Formula; Space group; System; Method; Remark; Result; experiment
CaCu4In; F-43m; +0.75% axial strain in the [001] direction; r2SCAN meta-GGA; -; "D_calc 7.304 g cm⁻³; avg. NN distance rNN 2.668 Å; distance from copper to the closest atom in its first coordination shell 2.514 Å; longest Cu bond length in the first coordination shell 2.560 Å; mean lateral strain ε_lat -0.243 %"; -
MnFe2Ga; Fm-3m; -; SevenNet-l3i5 (machine-learned potential); "not the ground state; without LO-TO splitting"; highest phonon wavenumber at q = 0 (without LO–TO splitting) 264 cm-1; -
PtPdCo3Ni; R3m; -; PET-OMat-S (machine-learned potential); -; "G_Hill 69.87 GPa; E_Hill 185.3 GPa; maximum zone-centre phonon frequency ω_max of the modelled cell 370.4 cm-1; Poisson's ratio (Voigt–Reuss–Hill average) 0.326; polycrystalline longitudinal sound velocity 4.776 km s⁻¹; transverse sound velocity vt of the polycrystalline aggregate 2.427 km s⁻¹"; -
Sc2InAlN4; P2/m; -; WC; -; effective mass of electrons 0.50 m_0; -
ordered Ga0.5Al0.5Sb; Pmc21; -; PET-MAD-S 1.6+D3(BJ) (machine-learned potential); -; "G_Hill 28.76 GPa; E_Hill 72.94 GPa; Poisson's ratio (Voigt–Reuss–Hill average) 0.268; Vickers hardness (empirical model) 4.343 GPa; polycrystalline longitudinal sound velocity 4.299 km s⁻¹; transverse sound velocity vt of the polycrystalline aggregate 2.420 km s⁻¹"; Ga0.5Al0.5Sb (alloy, F-43m): Knoop hardness 335 kgf/mm² (polycrystal)
CdB2GeO6; R-3; -; GAM; -; "average electronic part of the relative permittivity 3.441; orientationally averaged refractive index in the long-wavelength limit 1.855; double refraction (ne − no) -0.127"; -
ZnHgTi2O6; R3; +2.4% axial strain in the [0001] direction; r2SCAN meta-GGA; -; "lowest q = 0 optical phonon frequency ν_opt (minus sign if imaginary) 84.66 cm-1; average electronic part of the relative permittivity 5.806; orientationally averaged refractive index in the long-wavelength limit 2.410; double refraction (ne − no) -0.158"; -
In3GaB2As6; P3m1; -; r2SCAN-L; -; formation energy from the elements 0.02 eV atom⁻¹; -
RbAg2AuS2; C2/m; +1.6% biaxial strain in the (010) plane; r2SCAN meta-GGA; -; "lowest q = 0 optical phonon frequency ν_opt (minus sign if imaginary) 43.26 cm-1; average electronic part of the relative permittivity 4.756; orientationally averaged refractive index in the long-wavelength limit 2.181"; -
Zr2CSb; R-3m; -; DFT (PBEsol); -; "elastic constant C13 107.9 GPa; elastic constant C33 212.6 GPa; elastic constant C44 53.26 GPa; orientationally averaged unscreened plasma frequency 5.199 eV; free-carrier plasma energy in the ab plane 5.901 eV; c-axis unscreened plasma energy 3.386 eV"; -
CoSi; Pnma; +1% uniaxial deformation along [010], cell otherwise fixed; DFT (PBEsol); -; lowest q = 0 optical phonon frequency ν_opt (minus sign if imaginary) 144.0 cm-1; -
MgZnSSe; R3m; -; r2SCAN meta-GGA; -; "unit cell dimension a 4.002 Å; cell length c 39.37 Å; D_calc 3.662 g cm⁻³; avg. NN distance rNN 2.417 Å; distance from selenium to the closest atom in its first coordination shell 2.446 Å; longest Se bond length in the first coordination shell 2.579 Å"; -
CsGaTe2; C2; -; r2SCAN meta-GGA; -; atomic volume 48.1 Å^3/atom; CsGaTe2 (C2/c): volume 38.40 Å³/atom (diffraction)
ordered MoS0.5Se1.5; P-3m1; lattice parameters set to Ti2SSe3 values; r2SCAN+rVV10; -; "avg. NN distance rNN 2.524 Å; average distance from the Mo site to its 6 nearest neighbors 2.543 Å"; -
WVS2Se2; P3m1; -; r2SCAN+D3(BJ); without LO-TO splitting; highest phonon wavenumber at q = 0 (without LO–TO splitting) 425 cm-1; -
ordered HfSi0.25Ge0.75; Pm; -; PET-MAD-S 1.6 (machine-learned potential); -; atomic volume 17.8 Å^3/atom; -